Calculated properties

At the GGA-PBEsol level, Fr2KH3 (I4/mmm) shows a bulk modulus B of 10 GPa.
According to GGA-PBEsol, Hg7S2Te5 (R3m) has a bulk modulus B of 45 GPa.
According to PET-OMAD-S (machine-learned potential), ScInS2 (R3m) (-3.6% biaxial strain in the (0001) plane, other dimensions held) has a total energy per atom referenced to zero strain of 21.00 meV atom⁻¹ and a mean in-plane stress σ∥ (positive = tensile) of -4.704 GPa.
At the r²SCAN level, Hf6NbCr2In3 (Cmmm) shows a mean bond length at the Nb site for 8-fold coordination of 2.861 Å.
According to vdW-DF-cx, silver cadmium iodide (Ag2CdI4) (I-42m) (ε_biax = +1.2% in the (100) plane) has a total energy per atom referenced to zero strain of 0.484 meV atom⁻¹ and a mean in-plane stress σ∥ (positive = tensile) of 0.186 GPa.
According to GGA-PBEsol, monoclinic gallium(III) sulfide (-1.5% [010] uniaxial strain, lateral dimensions fixed) (remark: without LO-TO splitting) has a highest-frequency Γ mode without LO–TO splitting of 396 1/cm. When unstrained Ga2S3 (Cc) is measured, the highest zone-centre phonon is 411 cm⁻¹ (powder, infrared spectroscopy).
At the DFT-LDA level, NbCdI4 (C2/m) (remark: doubtful: it includes the strain energy of another functional's geometry) shows a formation energy of -0.7 eV/atom.
At the r²SCAN level, Mg5SSeTe3 (R3m) (uniaxially strained by -1.6% along [0001]) shows an avg. transverse strain εT of 0.462 %.
According to HSE, ZrRuPdSi2 (I-4m2) has a lowest Γ-point phonon frequency excluding acoustic modes (imaginary reported as negative) of 123.7 1/cm.
According to GGA-PBEsol, Ra2SrCaBr8 (C2/m) (uniaxially strained by +2% along [010]) has an average electronic part of the relative permittivity of 3.454 and an orientationally averaged refractive index in the long-wavelength limit of 1.859.
At the r²SCAN level, SrTiPt2In (I-4m2) shows a formation energy of -0.8 eV/atom.
At the HISS level, β-cobalt pyroarsenate (C2/m) (remark: without LO-TO splitting) shows a highest-frequency Γ mode without LO–TO splitting of 1073 1/cm.